Simulation summary

orthorhombic AuAg₄ (Ccce, #68), in the unit cell of AuSn₄
functional: DFT-r2SCAN
average nearest-neighbor distance ⟨d_NN⟩: 2.791 Å

rock salt indium mononitride
functional: PET-OMat-S (machine-learned potential)
G_Hill: 90.40 GPa
isotropic Young's modulus in the Voigt–Reuss–Hill (VRH) scheme: 225.9 GPa
energy relative to wurtzite: 217.6 meV per atom
Poisson's ratio ν_H in the Hill approximation: 0.249
v_L (polycrystal): 5.758 km/s
v_t (polycrystal): 3.327 km/s

rhombohedral AsRuO₃ (R3m, #160), -0.8% equibiaxial strain in (0001)
functional: DFT (LDA)
a: 5.487 Å
unit cell dimension c: 7.152 Å
density: 5.983 g/cc
average nearest-neighbor distance ⟨d_NN⟩: 1.882 Å
smallest first-neighbour distance of ruthenium: 1.971 Å
longest center-to-vertex distance in the Ru coordination polyhedron: 2.038 Å

fluorite-type CoSi2 (Fm-3m), -0.5% biaxial strain in the (111) plane
functional: DFT-r2SCAN
a: 5.302 Å
density: 5.128 g/cc
average nearest-neighbor distance ⟨d_NN⟩: 2.294 Å
smallest first-neighbour distance of cobalt: 2.294 Å
longest center-to-vertex distance in the Co coordination polyhedron: 2.301 Å
perpendicular strain ε_⊥ along the (111) normal: 0.396 %
lab value: unstrained CoSi2 (Fm-3m): a = 5.365 Å (300 K); unstrained CoSi2 (cubic, Fm-3m): density = 4.95 g/cm³

tetragonal erbium orthoniobate (I4̄m2, #119)
functional: DFT-r2SCAN
net spin moment: 0.50 μB/atom

orthorhombic SnGeSi₂O₈ (Cmmm, #65), biaxially strained by +1.6% in the (001) plane, cell otherwise fixed
functional: DFT-PBE
average nearest-neighbor distance ⟨d_NN⟩: 1.867 Å
smallest first-neighbour distance of tin: 2.021 Å
longest center-to-vertex distance in the Sn coordination polyhedron: 2.106 Å

CdBr2, sheet
functional: DFT-PBEsol
EA: 3.89 eV

monoclinic TiVO₄ (P2₁/c, #14), uniaxial [100] strain of -2.4%
functional: DFT-PBE
atomic volume: 10.3 Å^3/atom

orthorhombic KLiMn₂O₄ (Pmm2, #25)
functional: SevenNet-0 (machine-learned potential)
remark: without LO-TO splitting
top zone-centre optical mode: 563 cm⁻¹

monoclinic HfTiIr₂Si₄ (Pm, #6), uniaxial [010] strain of -3%
functional: rVV10
atomic volume: 15.0 Å^3/atom

Na4SrSe2F2 (P4/mmm)
functional: PBE+D3(BJ)
electron band mass: 0.42 m_0

orthorhombic yttrium monoaluminate (Imma, #74)
functional: LDA (VWN)
directionally averaged hole effective mass (harmonic mean): 0.956 m_0

cubic perovskite ScLaO3 (Pm-3m), on the lattice of ScInO3
functional: DFT-r2SCAN
Poisson's ratio ν_H in the Hill approximation: 0.270
v_L (polycrystal): 7.465 km/s
v_t (polycrystal): 4.190 km/s
Debye temperature derived from elastic moduli: 590.3 K

LaAl4 (I4/mmm), on the lattice of SrAl4
functional: LDA (VWN)
mean density of states in a window of roughly ±0.2 eV centred on E_F: 0.521 states/eV per atom

orthorhombic TiMn₅Sn₂ (Amm2, #38), biaxially strained by +3% in the (100) plane, cell otherwise fixed
functional: DFT-PBE
remark: doubtful
average nearest-neighbor distance ⟨d_NN⟩: 2.584 Å
smallest first-neighbour distance of titanium: 2.517 Å
longest center-to-vertex distance in the Ti coordination polyhedron: 3.118 Å

orthorhombic Cr₂OTeBr₂ (Pmm2, #25)
functional: rev-vdW-DF2
density: 4.715 g/cc
average nearest-neighbor distance ⟨d_NN⟩: 2.318 Å
a: 3.256 Å
cell parameter along the b axis: 5.600 Å
unit cell dimension c: 7.870 Å
average Te-site bond length (4 nearest neighbors): 2.766 Å

Rb2MgZnF6 (P4/mmm), -0.75% biaxial strain in the (001) plane
functional: DFT-PBEsol
a: 4.051 Å
unit cell dimension c: 8.213 Å
density: 4.614 g/cc
average nearest-neighbor distance ⟨d_NN⟩: 2.194 Å
smallest first-neighbour distance of rubidium: 2.865 Å
longest center-to-vertex distance in the Rb coordination polyhedron: 2.886 Å

tetragonal Na₂SnPbI₆ (P4/mmm, #123), at 6 GPa
functional: DFT-PBEsol
atomic volume: 37.8 Å^3/atom

monoclinic Si₆GeSn₅ (Cm, #8)
functional: DFT (LDA)
atomic volume: 26.7 Å^3/atom

indium(II) selenide, ultrathin sheet, in-plane ε_xx = ε_yy = +3%
functional: DFT (LDA)
strain energy per atom: 13.65 meV per atom
mean in-plane 2D stress (positive = tensile): 2.003 N/m

monoclinic zinc tungsten oxide (P2/c, #13), uniaxial [100] strain of -0.75%
functional: MACE-MPA-0 (machine-learned potential)
atomic volume: 11.6 Å^3/atom
lab value: unstrained ZnWO4 (P2/c): volume = 11.07 Å³/atom (293 K, diffraction)

ZnO (P4/mmm), -3% biaxial strain in the (001) plane
functional: DFT (LDA)
strain energy per atom: 50.05 meV per atom
mean biaxial stress (tension positive): -21.83 GPa

rhombohedral ordered Cd₀.₄Zn₀.₆Te (R3m, #160)
functional: Stillinger-Weber (force field)
C44: 16.80 GPa
Poisson's ratio ν_H in the Hill approximation: 0.317
v_L (polycrystal): 3.648 km/s
v_t (polycrystal): 1.889 km/s
Debye temperature derived from elastic moduli: 201.5 K

WZ indium monoarsenide
functional: SevenNet-0 (machine-learned potential)
atomic volume: 29.6 Å^3/atom
lab value: InAs (F-43m): volume = 27.79 Å³/atom (diffraction)